Calculated properties

* Ba<sub>3</sub>TaTi<sub>2</sub>O<sub>9</sub> (#123), -3% uniaxial strain along [100]: revPBE calculated band gap 0.00 eV
* SrZn<sub>2</sub>Sb<sub>2</sub> (#164): RPBE+SOC calculated band gap 0.00 eV [expt.: band gap 0.27 eV (polycrystal, thermal gap from the Seebeck maximum)]
* HfSn3S8 (P-4m2), at 3 GPa: HSE03 calculated band gap 0.17 eV
* KLaTi2O6 (P4/mmm), -2.4% biaxial strain in the (001) plane: hybrid DFT (HSE06) calculated band gap 3.50 eV
* MgGeO<sub>3</sub> (#99): HSE06@PBE calculated band gap 3.07 eV [expt.: MgGeO3 (Pbca): optical gap 5.68 eV (polycrystal, 295 K, diffuse reflectance)]
* NaBaIn<sub>2</sub>GaP<sub>4</sub> (#111), -4.5% uniaxial strain along [001], other dimensions held: DFT (PBE) calculated band gap 0.00 eV
* hexagonal WSi<sub>2</sub>, -1% biaxial strain in the (11-20) plane: DFT (r2SCAN) (remark: doubtful: the gap is so narrow that the bands may be crossed or inverted) calculated band gap 0.09 eV [expt.: WSi2 (hexagonal, P6222): band gap 0.4 eV (film, resistivity vs temperature)]
* Cu<sub>6</sub>In<sub>3</sub>Al<sub>2</sub>GaO<sub>12</sub> (#162), +2% biaxial strain in the (0001) plane: DFT (PBE) calculated band gap 0.56 eV
* Sr<sub>2</sub>GaTaO<sub>6</sub> (#87): DFT (PBEsol) calculated band gap 4.16 eV
* Sc<sub>2</sub>Zn<sub>3</sub>Sb<sub>4</sub> (#215), at 1 GPa: hybrid DFT (HSE06) calculated band gap 1.15 eV
* Sn<sub>2</sub>ZrTiO<sub>4</sub>S<sub>2</sub> (#107): hybrid DFT (HSE06) calculated band gap 1.16 eV
* InScSTe<sub>2</sub>, freestanding sheet, +1% biaxial strain in its plane: hybrid DFT (HSE06) calculated band gap 0.93 eV